{"formula": "tetragonal LiOH", "sg": "P4/nmm, tetragonal", "xc": "optB86b-vdW", "volume per atom [Å3/atom]": 8.9, "measured": "volume = 9.08 Å³/atom (diffraction)"}
{"formula": "orthorhombic CdEuGeS₄", "sg": "Ama2, orthorhombic", "xc": "rev-vdW-DF2", "volume per atom [Å3/atom]": 23.5}
{"formula": "tetragonal Fe₂As", "sg": "P4/nmm, tetragonal", "xc": "revTPSS", "volume per atom [Å3/atom]": 12.2, "measured": "volume = 13.10 Å³/atom (diffraction)"}
{"formula": "skutterudite Fe₄CeP₁₂", "xc": "r2SCAN+D4", "volume per atom [Å3/atom]": 13.6}
{"formula": "CaF2-type CoSi₂", "xc": "LDA", "volume per atom [Å3/atom]": 12.2, "measured": "volume = 12.87 Å³/atom (diffraction)"}
{"formula": "Tl2Hg3Se4", "sg": "C2/c", "xc": "HSEsol", "volume per atom [Å3/atom]": 27.6, "measured": "volume = 27.26 Å³/atom (293 K, diffraction)"}
{"formula": "Heusler SnCuRh₂", "sg": "Fm3̄m, cubic", "xc": "PBE", "volume per atom [Å3/atom]": 15.0, "measured": "volume = 14.51 Å³/atom (diffraction)"}
{"formula": "orthorhombic PtPr", "sg": "Pnma, orthorhombic", "xc": "r2SCAN+rVV10", "volume per atom [Å3/atom]": 24.2}
{"formula": "rutile SnO2", "sg": "P42/mnm", "xc": "rVV10", "volume per atom [Å3/atom]": 12.7, "measured": "volume = 11.97 Å³/atom (diffraction)"}
{"formula": "cubic Os₂RbO₆", "sg": "Fd3̄m, cubic", "xc": "PBE0", "volume per atom [Å3/atom]": 14.3, "measured": "volume = 14.34 Å³/atom (2 K, diffraction)"}
{"formula": "GdRu2", "sg": "P63/mmc", "xc": "r²SCAN", "volume per atom [Å3/atom]": 18.0}
{"formula": "orthorhombic CoLuC₂", "sg": "Amm2, orthorhombic", "xc": "vdW-DF3-opt2", "volume per atom [Å3/atom]": 11.2}
{"formula": "K2PdSe10", "sg": "Pbam", "xc": "LAK", "volume per atom [Å3/atom]": 31.6}
{"formula": "Magnéli phase W₁₈O₄₉", "xc": "vdW-DF-cx", "volume per atom [Å3/atom]": 13.2, "measured": "volume = 13.13 Å³/atom (diffraction)"}
{"formula": "cubic Hf3N4", "sg": "I-43d", "xc": "AM05", "volume per atom [Å3/atom]": 10.5, "measured": "volume = 10.75 Å³/atom (diffraction)"}
{"formula": "cubic UN", "sg": "Fm3̄m, cubic", "xc": "BEEF-vdW", "volume per atom [Å3/atom]": 14.8, "measured": "volume = 14.62 Å³/atom (diffraction)"}
{"formula": "rutile (TiO₂)", "xc": "rev-vdW-DF2", "volume per atom [Å3/atom]": 10.5, "measured": "volume = 10.41 Å³/atom (diffraction)"}
{"formula": "CuN3", "sg": "I41/a", "xc": "rVV10", "volume per atom [Å3/atom]": 13.1}
{"formula": "monoclinic WO₃", "sg": "P2₁/c, monoclinic", "xc": "r²SCAN", "volume per atom [Å3/atom]": 13.4, "measured": "volume = 13.22 Å³/atom (diffraction)"}
{"formula": "alpha-CdSO₄", "xc": "revPBE", "volume per atom [Å3/atom]": 13.8, "measured": "volume = 12.12 Å³/atom (diffraction)"}
{"formula": "red bronze Mo₃KO₉", "xc": "r2SCAN+D4", "volume per atom [Å3/atom]": 13.4, "measured": "volume = 13.59 Å³/atom (diffraction)"}
{"formula": "A15 AuNb₃", "xc": "r2SCANh", "volume per atom [Å3/atom]": 17.7, "measured": "volume = 17.56 Å³/atom (diffraction)"}
{"formula": "cotunnite-type SrH₂", "xc": "vdW-DF2", "volume per atom [Å3/atom]": 15.5, "measured": "volume = 14.93 Å³/atom (293 K, diffraction)"}
{"formula": "orthorhombic ZnBi₂B₂O₇", "sg": "Pba2, orthorhombic", "xc": "revPBE+D3", "volume per atom [Å3/atom]": 12.3, "measured": "volume = 12.13 Å³/atom (293 K, diffraction)"}
{"formula": "antifluorite Na₂Se", "xc": "r2SCAN0", "volume per atom [Å3/atom]": 25.9, "measured": "volume = 26.31 Å³/atom (diffraction)"}
{"formula": "CrF3", "sg": "R-3c", "xc": "optB88-vdW", "volume per atom [Å3/atom]": 11.6}
{"formula": "NaCl-type SrS", "xc": "optB86b-vdW", "volume per atom [Å3/atom]": 27.0, "measured": "volume = 27.26 Å³/atom (diffraction)"}
{"formula": "rhombohedral Sb", "sg": "R3̄m, rhombohedral", "xc": "BLYP", "remark": "it relaxed far from the starting structure", "volume per atom [Å3/atom]": 82.7, "measured": "volume = 29.96 Å³/atom (4 K, diffraction)"}
{"formula": "monoclinic Sn₅Cu₆", "sg": "C2/c, monoclinic", "xc": "PBE0", "volume per atom [Å3/atom]": 17.9, "measured": "volume = 17.78 Å³/atom (diffraction)"}
{"formula": "orthorhombic CrSmO₃", "xc": "vdW-DF-cx", "volume per atom [Å3/atom]": 11.1, "measured": "CrSmO3 (Pm-3m): volume = 11.50 Å³/atom (diffraction)"}
{"formula": "NaCl-type BaSe", "xc": "r2SCAN+D4", "volume per atom [Å3/atom]": 36.4, "measured": "volume = 35.94 Å³/atom (diffraction)"}
{"formula": "MnP-type NiSi", "sg": "Pnma", "xc": "LDA", "volume per atom [Å3/atom]": 11.5, "measured": "volume = 12.15 Å³/atom (diffraction)"}